Computed values

CoGe (F$\bar{4}$3m) by r2SCAN+rVV10 → calculated electronic band gap 0.00 eV; vs observed: CoGe (P213): band gap = 0 eV (metallic, no gap)
Mg4SSe3 (Amm2), +2.4% biaxial strain in the (001) plane by HSE → d$_{max}$ from Se to its first coordination shell 2.592 Å, lattice strain perpendicular to the (001) planes -3.463 %
BaCdAsF (P4/nmm) by GLLB-SC → calculated electronic band gap 1.67 eV
Lu$_{4}$P$_{3}$Bi (Pm$\bar{3}$m) by GGA-PBEsol → mean atomic volume 22.5 Å³/atom
BaCu$_{2}$O$_{2}$ (I4$_{1}$/amd), under biaxial strain of +3% in the (110) plane by r²SCAN → elastic strain energy 8.941 meV per atom, mean biaxial stress (tension positive) 2.898 GPa
SrSiO3 (Pm-3m) by GGA-PBEsol → enthalpy of formation -2.92 eV per atom; vs observed: SrSiO3 (C2/c): formation enthalpy = -3.388 eV/atom
C$_{9}$H$_{3}$F$_{2}$NO$_{2}$S (C2/c) by HSE12 (remark: doubtful) → hole conductivity effective mass (directional harmonic mean) 3.927 m0
YMnRh$_{2}$ (P4/mmm) by WC → atomic orbital magnetic moment (most magnetic element) 0.024 μ_B
C$_{4}$H$_{5}$N$_{3}$S (P$\bar{1}$) by HSE03+SOC → calculated electronic band gap 4.67 eV
Cu$_{3}$SbS$_{4}$ (Amm2), Ima2 ordering by HSE (remark: doubtful: it includes the strain energy of another functional's geometry) → energy per atom referenced to the P$\bar{4}$3m atomic arrangement 106.8 meV per atom
LiSn$_{2}$Cl$_{5}$ (P1), under biaxial strain of +1% in the (001) plane by GGA-PBEsol → mean atomic volume 27.1 Å³/atom
LiZn$_{2}$AlSe$_{4}$ (I$\bar{4}$) by rSCAN → hole conductivity effective mass (directional harmonic mean) 0.482 m0
Zr$_{3}$S$_{2}$Se$_{2}$Te$_{2}$ (P3m1), constrained to the Mo$_{3}$S$_{2}$Se$_{2}$Te$_{2}$ lattice by LDA → calculated electronic band gap 0.00 eV
1T-HfSe2 (P-3m1), +3% uniaxial strain along [1-100] by rev-vdW-DF2 → hole conductivity effective mass (directional harmonic mean) 0.308 m0, elastic strain energy 7.360 meV per atom, σ (uniaxial, tension positive) 3.185 GPa
Ag$_{2}$CuAl$_{3}$ (P3m1) by r²SCAN → near-Fermi-level density of states (DOS, window half-width ≈ 0.2 eV) 0.279 states/eV per atom
Zn$_{3}$P$_{2}$O$_{8}$ (P$\bar{1}$), uniaxial [010] strain of -2.25% by HSE → calculated electronic band gap 5.32 eV